wurtzite AlN (P6_3mc, hexagonal), [11-20] axis strained uniaxially by -1.6% | PBE+D3(BJ) | volume: 10.4 A^3/atom [measured: unstrained AlN (P63mc): volume = 10.43 Å³/atom (diffraction)]